Computed values

Formula & Symmetry & Case & Theory & Remark & Result & observed \\
\hline
Ga2Al4N3As3 & P3m1, trigonal & Hg-on-Al substitution (HgAl) (next to 4 As), site fraction 1/12 & PET-MAD-S 1.6 (machine-learned potential) & - & substitution energy E_sub 1.82 eV & - \\
NiZn2O4 & Imma, orthorhombic & - & DFT-HSE06 & - & density of electronic states g(E) within roughly 0.4 eV on either side of the Fermi level 0.012 states/eV per atom & - \\
BaTa2Se3S3 & Cm, monoclinic & - & DFT-HSE06 & - & me* 0.87 mₑ & - \\
alpha-NiMoO4 & C2/m & Na substituting for Mo (site 2 of 2), 1 in 4 & HSE12 & - & calculated width of the largest electronic gap close to EF 2.889 eV; calculated energy of the lowest unoccupied state relative to the highest occupied state 2.889 eV; cell spin magnetic moment 7 Bohr magnetons; largest single-site spin moment (m_max) 1.765 Bohr magnetons & undoped NiMoO4 (C2/m): band gap = 2.2 eV \\
NiCu2Al2 & R-3m, rhombohedral & Co-on-Ni substitution (CoNi), site fraction 1/7 & r2SCAN+rVV10 & - & density of electronic states g(E) within roughly 0.4 eV on either side of the Fermi level 0.491 states/eV per atom; spin polarization near the Fermi level -29.14 %; cell spin magnetic moment 4.716 Bohr magnetons; largest single-site spin moment (m_max) 2.040 Bohr magnetons & - \\
Cd2Hg2SeTe3 & Amm2 & S substituting for Te (site 2 of 2), 1 in 12 & DFT-HSE06 & - & calculated width of the largest electronic gap close to EF 0.540 eV; calculated energy of the lowest unoccupied state relative to the highest occupied state 0.540 eV & - \\
Ba2SrReO6 & I4/m, tetragonal & - & MACE-MPA-0 (machine-learned potential) & - & highest Γ-point phonon frequency of the simulation cell 742.1 cm⁻¹ & - \\
MgIn2SeSTe2 & P1, triclinic & - & PBE0-1/3 & - & atomic volume 31.5 Å³ per atom & - \\
NaRuPb2O6 & P21/c, monoclinic & - & DFT-r2SCAN & - & atomic volume 13.0 Å³ per atom & - \\
Sc2ZrO & Cmmm, orthorhombic & - & DFT-PBEsol & - & density of electronic states g(E) within roughly 0.4 eV on either side of the Fermi level 0.908 states/eV per atom & - \\
Ca2Rh2Sb & C2/c & (100) surface, 14.4 Å film & optPBE-vdW & - & WF 3.51 eV & - \\
Ag2Sn & - & (100)-oriented film, about 7 Å thick, with bismuth in place of the outermost tin & N12 & doubtful & density of electronic states g(E) within roughly 0.2 eV on either side of the Fermi level 0.283 states/eV per atom & - \\
ilmenite-type NiTiO3 & - & P-on-O substitution (PO), site fraction 1/24 & DFT-PBEsol & not the ground state & cell spin magnetic moment 13 Bohr magnetons; largest single-site spin moment (m_max) 1.498 Bohr magnetons & - \\
Mn2FeAl3 & P4/mmm, tetragonal & (101) slab, thickness t = 10.8 Å & SevenNet-0 (machine-learned potential) & - & E_surf 1.90 J m-2 & - \\
In2SnBr2I2 & C2/m & - & rMS-RPBEl & - & me* 0.55 mₑ & - \\
RhTeBr & P21/m, monoclinic & - & HSE06+D3 & - & calculated Eg 1.01 eV & - \\
NiWO4 & P21/c, monoclinic & (001) slab, thickness t = 5.0 Å & DFT-PBEsol & - & net spin moment 0.33 μB/atom & - \\
In2Ga2STe5 & Cm, monoclinic & (010) slab, thickness t = 8.3 Å & optPBE-vdW & doubtful: it includes the strain energy of another functional's geometry & E_surf 0.33 J m-2 & - \\
Ag5Cu2 & I4/mmm, tetragonal & - & PET-MAD-S 1.6 (machine-learned potential) & - & ΔEf 0.05 eV per atom & - \\
K4BiSb3S4Se4 & Cm, monoclinic & - & DFT-r2SCAN & doubtful: it includes the strain energy of another functional's geometry & ΔEf -0.81 eV per atom & - \\
CaYAgCu & F-43m, cubic & Pb-on-Ag substitution (PbAg), site fraction 1/8 & DFT-HSE06 & doubtful & substitution energy E_sub -1.06 eV & - \\
FeCo3Pd2 & P-3m1 & (10-10) surface, 6.8 Å film & DFT-HSE06 & doubtful: it includes the strain energy of another functional's geometry & E_surf 1.67 J m-2 & - \\
MgSc2Pd4Sn & R-3m, rhombohedral & neutral antisite Sc on the Pd sublattice (ScPd) (next to 3 Mg, 6 Pd, 4 Sc and 1 Sn), 32-atom host supercell, chemical potentials taken from the elemental phases & r2SCAN+SOC & doubtful: it includes the strain energy of another functional's geometry & defect formation enthalpy ΔHf 1.75 eV & - \\
FeSeS & P21/c, monoclinic & (010) slab, thickness t = 11.0 Å & DFT-HSE06 & doubtful: the k-points may have missed a band edge, or a crossing of bands & calculated Eg 1.70 eV & - \\
MgIrZn2 & I4/mmm, tetragonal & (100) slab, thickness t = 3.8 Å & DFT-HSE06 & - & calculated Eg 0.00 eV & - \\
ceria (CeO2) & - & - & r2SCAN-L & - & calculated min. direct gap 2.040 eV & smallest direct gap = 3.37 eV (fluorite, powder, diffuse reflectance) \\
CoPt2Cu2 & R3m, rhombohedral & - & MACE-MPA-0 (machine-learned potential) & - & min. optical phonon freq. at Γ (imag. as negative) 43.81 cm⁻¹ & - \\
ScHfTe4 & P2/m, monoclinic & Nb-on-Hf substitution (NbHf), site fraction 1/4 & MACE-MPA-0 (machine-learned potential) & doubtful: it includes the strain energy of another functional's geometry & substitution energy E_sub 1.29 eV & - \\
Ni5Si & Cmmm & (010) surface, 10.2 Å film & DFT-PBEsol & - & WF 4.99 eV & - \\
Ga3AlN2As2 & Pm, monoclinic & neutral antisite As on the N sublattice (AsN) (next to 1 Al and 3 Ga), 32-atom simulation cell & DFT-r2SCAN & - & mean outward NN displacement Δr around the defect 0.362 Å; largest host-atom relaxation distance 0.376 Å & - \\
Ta3Nb8 & C2/m, monoclinic & (001) slab, thickness t = 18.6 Å & HSE12 & - & calculated Eg 0.00 eV & - \\
SmBi2O4Br & P4/mmm, tetragonal & neutral Br vacancy (VBr), 32-atom host supercell, chemical potentials taken from the elemental phases & DFT-PBEsol & - & defect formation enthalpy ΔHf 2.48 eV & - \\